Lattice constant a, by material and method

Ta3FeS6 (P6322): calculated: PBEsol 5.662 Å | expt.: 5.739 Å (ordered 2s-NbS2 superstructure, X-ray powder diffraction)
LuCo4B4 (P42/nmc): calculated: PBE 4.977 Å | expt.: 4.998 Å (298 K)
ThRhGa (P-62m): calculated: r2SCAN 7.182 Å | expt.: 7.214 Å (Fe2P type)
CdI2 (R-3m): calculated: HSE06+D3 4.274 Å | expt.: 4.24 Å (diffraction)
NaMnSb (P4/nmm): calculated: PBEsol 4.315 Å; HSE06 4.756 Å | expt.: 4.478 Å (neutron powder diffraction); 4.447 Å (powder, 24 K, neutron diffraction)
CdTlN3O6 (R3): calculated: r2SCAN 7.614 Å; HSE06 7.713 Å | expt.: 7.622 Å (diffraction); 7.62 Å (powder X-ray diffraction)
WC-type HfS: calculated: r2SCAN 3.393 Å; PBEsol 3.353 Å; PBE 3.392 Å | expt.: 3.375 Å (hexagonal)
Ba4Bi3 (I-43d): calculated: LDA 10.4 Å; PBEsol 10.53 Å; r2SCAN 10.67 Å | expt.: 10.55 Å (single crystal, single-crystal X-ray diffraction)
Cs2MnF4 (I4/mmm): calculated: r2SCAN 4.336 Å; HSE06 4.367 Å | expt.: 4.31 Å (tetragonal, high-temperature form, X-ray powder diffraction)
BaMg4Si3 (P4/mmm): calculated: PBEsol 4.577 Å; PBE 4.626 Å | expt.: 4.612 Å
Tl3TaS4 (I-43m): calculated: r2SCAN 7.747 Å; PBEsol 7.599 Å; PBE0 7.797 Å; PBE 7.843 Å; LDA 7.466 Å | expt.: 7.67 Å (diffraction)
SmCo2Ge2 (I4/mmm): calculated: PBEsol 3.931 Å | expt.: 4.01 Å (powder X-ray diffraction); 4.008 Å (single crystal, 295 K, single-crystal X-ray diffraction)